L12 Ni3Ge [Pm-3m], -4.5% biaxial strain in the (111) plane, other dimensions held / DFT-PBEsol (remark: without LO-TO splitting) / highest phonon wavenumber at q = 0 (without LO–TO splitting) 377 cm⁻¹
YCa2SbO6 [R3] / r2SCAN+D3(BJ) / calculated electronic band gap 4.68 eV
layered hexagonal MgMoN2, +1% [0001] uniaxial strain / vdW-DF-C09 / V/N 9.8 Å3/atom; vs experiment: unstrained MgMoN2 (P63/mmc): volume 9.68 Å³/atom (298 K, diffraction)
Hg2Sn4Se5Te [P3m1] / DFT (LDA) / calculated electronic band gap 0.00 eV